Within r²SCAN, a neutral C vacancy (next to 4 Si) in Ge5Si9C2 (Pm) (32-atom cell) is found to have a calculated HOMO-LUMO gap of 0.000 eV.

Within r2SCAN+D3(BJ), a two-dimensional (2D) nanosheet of Sb2SeTe2 (P2/m) (1-layer slab) is found to have a cleavage energy Ecl of 0.32 J m-2.

A Sn substitutional on Ga (site 1 of 3) in Ga3InTe4 (P6_3mc) (site fraction 1/18) was studied in rVV10, where its N(E) within ~0.4 eV of EF equals 0.095 states/eV per atom.

Within PET-OMat-S (machine-learned potential), Rh3SiY2 (P6_3/mmc) is found to have a ΔEf of -0.93 eV/atom.

A neutral Ta-on-Ti antisite (site 2 of 3) in NbRu6Ta2Ti3 (I4mm) (periodic cell with 24 atoms) was studied in optPBE-vdW, where its N(E) within ~0.4 eV of EF equals 1.207 states/eV per atom.

A Zr substitutional on Ti in C2Nb2Ti (C2/c) (site fraction 1/6) was studied in r2SCAN+SOC, where its substitution energy equals 0.26 eV.

A neutral Y vacancy defect (next to 2 N and 4 O) in NO3Y3 (R-3m) (periodic cell with 28 atoms) was studied in MGGAC (remark: doubtful: the moment doesn't fit the electron count, so bands are partly filled on this k-mesh), where its total spin moment per cell equals 2.447 μB and its maximum atom-resolved spin moment equals 0.731 μB.

Co2NiTi3 (C2/c) was studied in MACE-MPA-0 (machine-learned potential), where its V/N equals 13.5 Å³/atom.

A (001)-oriented surface of monoclinic MoO4Zn (4.9 Å thick) was studied in r²SCAN, where its calculated band gap equals 3.68 eV. Measurements on bulk MoO4Zn (P2/c) find a band gap of 3.17 eV (powder, diffuse reflectance).

Within HSE06, a neutral Cu vacancy defect in FeB-type CuY (Pnma) (copper-rich, 32 atoms/cell) (remark: doubtful: it includes the strain energy of another functional's geometry) is found to have a formation energy E_f of 1.00 eV.

An Al substitutional on B (site 3 of 3) in B2BeC2 (Pmmn) (site fraction 1/16) was studied in MACE-MPA-0 (machine-learned potential), where its substitution energy equals 2.82 eV.

PtAg7 (Fm-3m) was studied in HSE12s, where its N(E) within ~0.4 eV of EF equals 0.202 states/eV per atom.